When Ag1 Cu1 S1 Se3 Si1 Sr1 in P1, #1 (using the SrCuAgGeSSe3 cell parameters) is calculated with r²SCAN (remark: without LO-TO splitting), the ω_max(Γ) is 481 cm^-1.
We ran SevenNet-0+D3(BJ) (machine-learned potential) on As2 Br2 O6 Ti1 in P-3, #147 and found that its volume per atom is 16.8 Å3/atom.
When HfZrTiTe6 in P312 is calculated with BEEF-vdW, the density of states N(E) averaged over approximately EF ± 0.4 eV is 0.464 states/eV per atom.
When 3R-zirconium dichloride is calculated with HSE06+D3, the cell length a is 3.372 Å, the cell parameter along the c axis is 19.79 Å, the theoretical density is 4.146 g/cc, the mean nearest-neighbour (NN) spacing is 2.585 Å and the average distance from Zr to its 6 nearest neighbors is 2.585 Å. When it is measured, a = 3.382, c = 19.378 Å (3-layer polytype, single crystal, single-crystal X-ray diffraction).
We ran LDA on Zn6SeTe5 in P3m1 and found that its orientationally averaged effective hole mass (harmonic average) is 0.222 m_e.
We ran MACE-MPA-0 (machine-learned potential) on BaAuGe3 in I4mm and found that its B0 is 61 GPa.
We ran rVV10 on Br4 Ga1 Hg1 in P-1, #2 and found that its orientationally averaged effective hole mass (harmonic average) is 1.078 m_e, its G_VRH is 6.78 GPa, its modulus of elasticity (Hill average) is 17.64 GPa and its Hill-averaged Poisson ratio is 0.301.
We ran GGA-PBEsol on HfZrO4 in Cmmm (remark: without LO-TO splitting) and found that its ω_max(Γ) is 780 cm^-1.
When In3 Sc1 in I4/mmm, #139 is calculated with mBEEF, the volume per atom is 22.8 Å3/atom. In the lab, In3 Sc1 (Pm-3m) shows a volume of 22.18 Å³/atom (diffraction).
We ran GGA-PBEsol on Bi2 La3 S1 in Immm, #71 and found that its softest optical mode frequency at q = 0 (negative if unstable) is 50.04 cm^-1.
We ran r²SCAN on Gd3 Rh1 Zn2 in P4/mmm, #123 and found that its volume per atom is 22.1 Å3/atom.
When CuPt-ordered InAlP2 (+2% [0001] uniaxial strain, lateral dimensions fixed) is calculated with r²SCAN, the elastic strain energy is 4.308 meV per atom and the uniaxial stress (tension positive) is 3.005 GPa.
We ran GGA-PBEsol on Ga2 Se1 Y2 in R-3m, #166 and found that its G_VRH is 55.20 GPa, its modulus of elasticity (Hill average) is 134.7 GPa, its c11 is 178.9 GPa, its c12 is 44.04 GPa, its c13 is 48.08 GPa and its c33 is 103.8 GPa.
When B4 magnesium selenide ((0001)-plane biaxial strain: +2%) is calculated with PBEsol+D3(BJ) (remark: without LO-TO splitting), the ω_max(Γ) is 285 cm^-1.
We ran HISS on Ag2 Cd1 S2 Se2 Sn1 in C2, #5 and found that its calculated E_gap is 1.54 eV.
When Al3 In1 P1 Sb3 in R3m, #160 is calculated with SCAN (remark: doubtful: it includes the strain energy of another functional's geometry), the formation energy per atom is -0.26 eV atom⁻¹.
When KNa5H4F2 in Cm is calculated with GGA-PBEsol, the low-frequency dielectric constant is 9.0.
We ran optB88-vdW on C1 Si1 Sn1 in P3m1, #156 and found that its calculated E_gap is 0.00 eV.
We ran HSE on Fe1 Si1 Sn1 in I4/mmm, #139 and found that its net magnetization is 0.72 μB/atom.
When Ca1 P2 Pd2 in P4/mmm, #123 is calculated with PET-OMat-S (machine-learned potential), the softest optical mode frequency at q = 0 (negative if unstable) is 94.17 cm^-1.
We ran HISS+SOC on Pt1 Ta3 in Pm-3n, #223 and found that its calculated E_gap is 0.00 eV. When it is measured, the band gap is 0 eV (A15, a metal, no gap).
We ran GGA-PBEsol on Ca2 Cl6 In1 K1 in R3, #146 and found that its low-frequency dielectric constant is 10.4.
We ran OFR2 on Ga1 N1 Sc1 Y2 in P4/mmm, #123 and found that its formation energy per atom is -1.15 eV atom⁻¹.
We ran optB88-vdW on Al2 Cu1 Ir1 in Fm-3m, #225 and found that its density of states N(E) averaged over approximately EF ± 0.2 eV is 0.362 states/eV per atom and its average Fermi velocity is 8.291 10⁵ m/s.